First-principles data

rhombohedral CoFe3Li4O8 in R-3m
functional: DFT (PBEsol)
lattice constant a: 5.768 Å
lattice constant c: 14.40 Å
density: 4.590 g/cm³

monoclinic CoGeSi3Ti3 in Pm
functional: DFT (PBE)
density of states within about 0.2 eV of the Fermi level: 0.612 states/eV per atom

In2Ga4Se3S3, sheet
functional: HSE06@PBE
calculated smallest direct gap: 2.976 eV

Be12Hf in I4/mmm
functional: MS2
density of states within about 0.4 eV of the Fermi level: 0.189 states/eV per atom

monoclinic AlAsGa5P5 in Cm, biaxially strained by +1% in the (001) plane
functional: GFN1-xTB (tight binding)
energy relative to the unstrained cell: 1.508 meV/atom
mean in-plane stress, positive in tension: 1.030 GPa

trigonal CdSeTe2Zn2 in P3m1
functional: Stillinger-Weber (force field)
bulk modulus: 55 GPa

rhombohedral antimony selenide
functional: PBE+D3(BJ)
volume: 26.2 Å³ per atom
measured: Sb2Se3 (Pnma): volume = 27.09 Å³/atom (diffraction)

monoclinic Al3Hg2InSe8 in C2
functional: DFT (PBEsol)
lattice constant a: 8.109 Å
lattice constant b: 11.04 Å
lattice constant c: 8.112 Å
density: 5.617 g/cm³
mean distance to the nearest neighbour: 2.458 Å
β of the conventional cell: 90.00 °

monoclinic Co2O4PtSn in C2/m
functional: PET-OMAD-S (machine-learned potential)
shear modulus (Hill average): 91.87 GPa
Young's modulus (Hill average): 240.0 GPa

h-boron nitride, biaxially strained by +3% in the (0001) plane
functional: RPBE
calculated band gap: 3.36 eV
measured: unstrained BN (hexagonal, P63/mmc): band gap = 5.97 eV (bulk)

tetragonal Cu3MgPdV3 in P4mm
functional: DFT-LDA
formation energy: 0.09 eV per atom

Al2SeS in R3m, on the lattice of Ga2SeS
functional: PET-OMat-S+D3(BJ) (machine-learned potential)
lowest optical phonon at the zone centre (negative if imaginary): 31.36 cm⁻¹

tetragonal O2PbSn in P4mm, -1% uniaxial deformation along [001]
functional: PBE+D3(BJ)
lattice constant a: 3.924 Å
lattice constant c: 4.810 Å
density: 8.027 g/cm³
mean distance to the nearest neighbour: 2.256 Å
shortest distance from Sn to its first shell of neighbours: 2.220 Å
longest distance from Sn to its first shell of neighbours: 2.220 Å

monoclinic As2In4PSb in Cm
functional: DFT (PBE)
bulk modulus: 47 GPa

Hf2ZrO6 in P-3m1
functional: DFT (r2SCAN)
hole mass (harmonic mean over directions): 0.709 m_e

CsCl-type CoHf, at 4 GPa
functional: MS2
remark: not the ground state
density of states within about 0.2 eV of the Fermi level: 0.475 states/eV per atom
mean Fermi velocity: 5.591 10⁵ m/s
spin polarisation near the Fermi level: 60.27 %

rhombohedral CNZr3 in R3m
functional: PET-OMAD-S (machine-learned potential)
bulk modulus: 154 GPa

orthorhombic KO6Pb2Sc in Amm2, at 10 GPa
functional: DFT (r2SCAN)
volume: 14.0 Å³ per atom

trigonal silver indium selenide (AgInSe2) in P3m1
functional: DFT (PBEsol)
remark: doubtful
mean Fermi velocity: 2.521 10⁵ m/s

orthorhombic GeSeTe5V3 in Fmm2, [010], [001] shear strain component = +1.5%
functional: PET-MAD-S 1.6 (machine-learned potential)
energy relative to the unstrained cell: 0.820 meV/atom
shear stress: 0.832 GPa

tetragonal Si3SrZn in I4mm
functional: DFT (r2SCAN)
density of states within about 0.2 eV of the Fermi level: 0.286 states/eV per atom

orthorhombic CuO6ScSn2 in Amm2
functional: SevenNet-0 (machine-learned potential)
remark: without LO-TO splitting
highest zone-center phonon frequency: 731 cm⁻¹

hexagonal indium monotelluride (InTe) in P63/mmc
functional: PET-OMAD-S+D3(BJ) (machine-learned potential)
shear modulus (Hill average): 14.02 GPa
Young's modulus (Hill average): 36.29 GPa
elastic constant C11: 51.12 GPa
elastic constant C12: 20.99 GPa
elastic constant C13: 16.52 GPa
elastic constant C33: 54.23 GPa

BaK2S2 in P-3m1
functional: DFT (r2SCAN)
calculated band gap: 3.16 eV